First-principles data

r2SCAN gives the (3-1-21) surface plane of rhombohedral zinc orthogermanate (Zn2GeO4) in R-3 an E_surf of 1.1 J m-2.

r2SCAN gives Lu3Si4 in Immm a bulk modulus K of 102 GPa.

r2SCAN predicts that the (001) surface of osarsite (OsAsS) in P21/c has an E_surf of 1.4 J m-2.

r2SCAN predicts that trigonal Ba9Sn3O2 in P-3m1 has a formation energy of -1.3 eV/atom.

r2SCAN+rVV10 gives a (01-15)-oriented rhombohedral ordered Hg0.5Zn0.5S surface in R3m (remark: may be polar) an E_surf of 0.6 J m-2.

r2SCAN predicts that F at an interstitial site in rhombohedral Ta6Al7 in R-3m has a binding energy of a single interstitial F atom of 1.46 eV, a lattice volume expansion due to a single fluorine interstitial of 11.8 Å3 and a ΔM_tot of the cell on adding one F atom of 0.00 μB.

r2SCAN predicts that triclinic ordered Hf0.75Ti0.25O2 in P-1 has an optical permittivity ε_opt of 5.04, a lowest zone-centre optical mode frequency of 76 cm^-1 and a maximum phonon frequency ω_max at Γ (with NAC) of 817 cm^-1.

r2SCAN gives orthorhombic SrAu2Zn4 in Pnma a calculated density of 9.63 g/cm³, an energy relative to competing phases of 45 meV atom⁻¹, an atomisation energy per atom of 2.45 eV/atom and a DOS at E_F of 0.30 per eV per atom.

the study of a defect (r2SCAN, along one configuration coordinate) gives Te substituting for Se in monoclinic Bi2(SeO3)2(SeO4) in C2/c a FWHM of the defect emission band at room temperature of 0.65 eV and a Huang-Rhys factor of the defect of 18.3.

r2SCAN gives trigonal Mg2Pd3Sb in P-3m1 a net spin moment of 0.0 Bohr magnetons per atom.

r2SCAN+U predicts that trigonal SrMn2F6 in P-31m (remark: the magnetic order is undecided) has a largest atomic magnetic moment of 4.27 μB, a μ_0M of 0.85 T and a min(E_non-FM) − E_FM of 0.0 meV per magnetic atom.

r2SCAN gives a dilute solid solution of tellurium in V4AlC3 MAX phase an enthalpy of solution of Te substituting for C of 7.59 eV, a heat of solution of tellurium on the carbon sublattice at the solubility limit of 8.40 eV and a misfit volume of substitutional tellurium on the carbon sublattice of 21.0 Å3.

HSE06 predicts that SrLaMgTaO6 in Pc has a theoretical smallest direct gap of 5.83 eV.

r2SCAN gives tetragonal ZrTa2N in P4/nmm a bulk modulus K of 223 GPa.

r2SCAN gives a (10-13)-oriented hexagonal MnCuGa surface in P63/mmc an E_surf of 1.4 J m-2.

PBEsol ΔSCF, scaled to measurement gives trigonal Li2BaTe2 in P-3m1 an estimated lowest 4f→5d absorption energy of Ce³⁺ of 3.13 eV.

Boltzmann equation in r2SCAN+rVV10, with Hg's mass set to 112.4 gives tetragonal ordered Hg0.5Cd0.5Te in P-4m2 (temperature: 300, mass of: Hg, mass: 112.4) an orientation-averaged phonon thermal conductivity at room temperature from the Boltzmann transport equation using r²SCAN and a modified mass for one element of 1.21 W/m·K, a lattice thermal conductivity along the most conductive direction at room temperature (BTE, r2SCAN, atomic mass of one element changed) of 1.23 W/m·K, a lowest directional κ_L at room temperature (r2SCAN, phonon BTE, mass of one element altered) of 1.18 W/m·K, a lattice thermal conductivity anisotropy κ_max/κ_min at room temperature with one element's mass changed (BTE, r2SCAN) of 1.04, a κ_lat (avg., isotopically pure, 300 K, r2SCAN-BTE, mass of one element modified) of 1.22 W/m·K and a mean phonon Γ/ω at room temperature (r2SCAN BTE, atomic mass of one species altered) of 6.22 %.

r2SCAN predicts that SrCa3Cu in P21/m has a bulk modulus K of 16 GPa.

r2SCAN gives Co6Ni5 in P-1 a formation energy of 0.0 eV/atom.

BEEF-vdW, on RPBE's structures predicts that a (11-1)-oriented monoclinic SrAu11In surface in C2/m (slab: large) has an E_ads of COOH (BEEF-vdW) of -1.02 eV, an E_ads of HCOO (BEEF-vdW) of -1.86 eV and a BEEF-vdW adsorption energy of COOH relative to that of HCOO of 0.839 eV.

r2SCAN+rVV10 gives the (110) surface plane of monoclinic tetrafluorobenzoquinone (C6O2F4) in P21/c an E_surf of 0.2 J m-2.

r2SCAN predicts that the (10-10) surface of HfTi2N in P63/mmc has an E_surf of 2.0 J m-2.

r2SCAN gives cubic Sr6GeO8 in Fm-3m a bulk modulus K of 97 GPa.

r2SCAN gives Mn5Si3-type Zr5Si3 in P63/mcm a mean atomic volume of 19 Å³ per atom. In the lab, it shows a volume of 18.71 Å³/atom (diffraction).

PBE0 predicts that triclinic Zr15O29(TeO3) in P1 has a formation energy of -3.4 eV/atom.

r2SCAN+rVV10 predicts that triclinic LiV6Se8 in P1 (remark: the magnetic order is undecided) has a largest atomic magnetic moment of 1.68 μB, a μ_0M of 0.12 T and an absolute value of the spin polarization at E_F of 8 %.

r2SCAN gives rhombohedral NaYSe2 in R-3m a G-modulus of 28 GPa and a Young modulus of 69 GPa.

r2SCAN, against HSE06's band edges gives Sr substituting for Ga in alpha-gallium(III) nitride an acceptor CTL w.r.t. VBM of 0.92 eV and an ionization energy of the deepest defect level, measured from the nearer band edge of 0.92 eV.

r2SCAN predicts that triclinic Ga8Ta7VF48 in P1 has a G-modulus of 5 GPa and a Young modulus of 13 GPa.

r2SCAN gives Sr3V2O8 in R-3m a mean atomic volume of 14 Å³ per atom. Measurements on it find a volume of 14.10 Å³/atom (diffraction).

r2SCAN gives a dilute solid solution of ruthenium in rhombohedral TaV2C2 in R-3m a Ru solution energy E_sol of 1.09 eV, a dissolution energy of ruthenium at saturation of 1.56 eV and a misfit volume of Ru of 0.3 Å3.

r2SCAN gives a (011)-oriented Magnéli phase V6O11 surface an E_vac − E_F of 4.6 eV.